Computed values

Calculations on a neutral hafnium-site vacancy in HfPtSSe₃ in Pm, monoclinic (24 atoms per supercell) with PBE+D3(BJ) (remark: doubtful: the moment doesn't fit the electron count, so bands are partly filled on this k-mesh) yield a net μ_spin per cell of 1.09 μ_B and a maximum atom-resolved spin moment of 0.217 μ_B.

Calculations on TiS in P6̄m2, hexagonal with GGA-PBE (remark: doubtful) yield a density of states N(E) averaged over approximately E_F ± 0.2 eV of 0.201 states/eV per atom.

Calculations on hcp Au (101̄0) (5.0-Å-thick slab) with r²SCAN yield a density of states N(E) averaged over approximately E_F ± 0.4 eV of 0.257 states/eV per atom.

Calculations on K2Te in Fm-3m with SCAN yield a volume of 45.4 A^3/atom. Experimentally, K2Te (Fm-3m) has a volume of 45.15 Å³/atom (diffraction).